Simulation summary

orthorhombic KHoCrO4 in P2_12_12_1 was studied in PBE+U, where its atomic volume equals 13.3 Å^3/atom.
In the lab, TiN (Fm-3m) shows a volume of 9.51 Å³/atom (diffraction). rock-salt titanium nitride was studied in PBE, where its atomic volume equals 9.6 Å^3/atom.
tetragonal ordered InTe0.5Se0.5 in P4/mmm (under 3 GPa pressure) was studied in PBEsol, where its atomic volume equals 23.6 Å^3/atom.
Within PET-MAD-S 1.6 (machine-learned potential), tetragonal Y2AuCuSb4 in P-4m2 ((001) biaxial strain, ε = +1%) is found to have an atomic volume of 23.7 Å^3/atom.
In experiments on CsO2 (I4/mmm) at ambient pressure, the volume is 24.55 Å³/atom (diffraction). Within LDA, tetragonal cesium superoxide (under 6 GPa pressure) is found to have an atomic volume of 18.0 Å^3/atom.
When unstrained AlSb (F-43m) is measured, the volume is 28.86 Å³/atom (diffraction). Within PBEsol, cubic aluminum antimonide in F-43m (ε_[111] = +0.5%, uniaxial) is found to have an atomic volume of 29.4 Å^3/atom.
Ga3AlAs4 in P3m1 (at 1 GPa) was studied in LDA, where its atomic volume equals 21.9 Å^3/atom.
In experiments on HfO2 (P21/c), the volume is 11.53 Å³/atom (diffraction). Within SevenNet-l3i5 (machine-learned potential), monoclinic HfO2 in P21/c is found to have an atomic volume of 11.7 Å^3/atom.
monoclinic Co2PdNiGe4 in Pm (ε_[010] = +1%, uniaxial) was studied in PET-OMat-S (machine-learned potential), where its atomic volume equals 14.2 Å^3/atom.
monoclinic ordered Ti0.75Hf0.25O2 in Pm was studied in PET-OMAD-S (machine-learned potential), where its atomic volume equals 17.4 Å^3/atom.
When PbSnO3 (Fd-3m) is measured, the volume is 15.39 Å³/atom (diffraction). Within MACE-MPA-0 (machine-learned potential), cubic perovskite lead metastannate is found to have an atomic volume of 14.0 Å^3/atom.
trigonal ordered Hg0.25Zn0.75S in P3m1 was studied in PET-OMAD-S (machine-learned potential), where its atomic volume equals 20.6 Å^3/atom.
Within SevenNet-l3i5 (machine-learned potential), La2ScIn9 in P-3m1 (+3% biaxial strain in the (0001) plane) is found to have an atomic volume of 27.0 Å^3/atom.
When SnSe (Fm-3m) is measured, the volume is 27.27 Å³/atom (diffraction). Within vdW-DF-cx, rock-salt tin selenide is found to have an atomic volume of 27.5 Å^3/atom.
Within PET-OMat-S+D3(BJ) (machine-learned potential), cubic ordered MgSe0.75S0.25 in P-43m is found to have an atomic volume of 24.9 Å^3/atom.
AlInB2Sb4 in P-4m2 (-2% biaxial strain in the (110) plane) was studied in PBE, where its atomic volume equals 24.7 Å^3/atom.